Calculated properties

We ran PET-OMat-S (machine-learned potential) on hexagonal zinc telluride (P6_3mc) (+3.38% shear deformation between [1-100] and [11-20]) and found that its mean lattice thermal conductivity at 300 K is 12.18 W/(m K), its lattice thermal conductivity across the c axis at 300 K is 12.15 W/(m K), its lattice thermal conductivity along the c axis at 300 K is 12.22 W/(m K) and its mean lattice thermal conductivity at 300 K with a single isotope of each element is 12.54 W/(m K). In experiments on unstrained ZnTe (F-43m), the thermal conductivity is 13.21 W/(m K) (295 K, photopyroelectric diffusivity and effusivity), the thermal conductivity is 18 W/(m K) (300 K) and the thermal conductivity is 0.18 W/(cm K), or 18 W/(m K) (300 K, lattice part).